- cubic BIn₃P₄ [P4̄3m, #215]: GFN1-xTB (tight binding) K_0 79 GPa
- TlAlZr2O6 [Amm2]: SevenNet-0 (machine-learned potential) K_0 46 GPa
- Mn3Co6In2Sb [P-3m1]: PET-OMat-S (machine-learned potential) K_0 155 GPa
- rock-salt NaCl [Fm-3m]: SevenNet-0 (machine-learned potential) K_0 26 GPa [experimental value: bulk modulus = 24 GPa (rock salt)]
- orthorhombic Cd₃MnS₄ [Amm2, #38]: PET-OMat-S (machine-learned potential) K_0 54 GPa
- tetragonal ordered Ga₀.₅Al₀.₅Bi [P4̄m2, #115]: DFT (PBEsol) K_0 43 GPa
- La2SbF2Cl [P4mm]: r2SCAN meta-GGA (remark: doubtful: the cell is unstable against strain in DFT) K_0 68 GPa
- tetragonal titanium orthosilicate (TiSiO₄) [I4₁md, #109]: MACE-MPA-0 (machine-learned potential) K_0 244 GPa
- cubic Ag₂MgSc [Fm3̄m, #225]: DFT (PBE) K_0 73 GPa
- BaSnHf2O6 [P4/mmm]: MACE-MPA-0 (machine-learned potential) K_0 167 GPa
- trigonal AlAs₃GaIn [P3m1, #156]: DFT (PBE) K_0 56 GPa
- trigonal ordered Si₀.₅Ge₀.₅ [P3̄m1, #164]: DFT (PBEsol) K_0 81 GPa
- wurtzite cadmium(II) sulfide [P6₃mc, #186]: DFT (PBEsol) K_0 61 GPa [experimental value: bulk modulus = 62 GPa (wurtzite, 298 K)]
- tetragonal AgInZr₂ [P4mm, #99]: PET-OMat-S (machine-learned potential) K_0 84 GPa
- cubic ordered Cd₀.₂₅Zn₀.₇₅O [P4̄3m, #215]: DFT (PBEsol) K_0 133 GPa
- tetragonal lithium metatantalate (LiTaO₃) [P4/mbm, #127]: DFT (PBEsol) K_0 160 GPa [experimental value: LiTaO3 (trigonal, R3c): bulk modulus = 126.36 GPa (298 K, Hill average of measured adiabatic single-crystal elastic constants)]
- trigonal InN₃Y₂ [P3̄m1, #164]: PET-MAD-S 1.6 (machine-learned potential) K_0 171 GPa
- CaTiO3 [Pm-3m], on the lattice of SrTiO3: r2SCAN meta-GGA K_0 162 GPa [experimental value: unstrained CaTiO3 (orthorhombic perovskite, Pnma): bulk modulus = 170.9 GPa (single crystal, single-crystal XRD equation of state)]
- L10 AuCu [P4/mmm, #123]: DFT (PBE) K_0 141 GPa [experimental value: AuCu (alloy, Fm-3m): bulk modulus = 163 GPa ((C11+2C12)/3 from measured elastic constants)]
- orthorhombic indium monobromide (InBr) [Cmcm, #63]: DFT (PBE) K_0 13 GPa
- orthorhombic BaO₆SrTa₂ [Amm2, #38]: SevenNet-0 (machine-learned potential) K_0 126 GPa
- trigonal InN₃ScY [P3m1, #156]: PET-MAD-S 1.6 (machine-learned potential) K_0 173 GPa
- YGaN2 [R-3m]: DFT (PBEsol) K_0 187 GPa
- La2NiZnSe6 [R-3]: PET-OMAD-S (machine-learned potential) K_0 67 GPa
- orthorhombic CoCuFe₂ [Pmmm, #47]: PET-OMat-S (machine-learned potential) K_0 146 GPa
- tetragonal CdMgTe₄Zn₂ [P4̄m2, #115]: DFT (PBE) K_0 38 GPa
- tetragonal BaGe₂O₆Pb [P4/mmm, #123]: MACE-MPA-0 (machine-learned potential) K_0 157 GPa
- trigonal C₆PbSi₅ [P3m1, #156]: PET-OMAD-S+D3(BJ) (machine-learned potential) K_0 196 GPa
- trigonal HfSSe [P3̄m1, #164]: PBE+D3(BJ) K_0 38 GPa
- InGaN2 [R-3m]: DFT (PBE) K_0 178 GPa
- monoclinic AsGa₃In₄P₆ [Cm, #8]: PET-OMat-S (machine-learned potential) K_0 63 GPa
- orthorhombic ordered Sc₀.₇₅In₀.₂₅N [Pmmm, #47]: PET-MAD-S 1.6 (machine-learned potential) K_0 193 GPa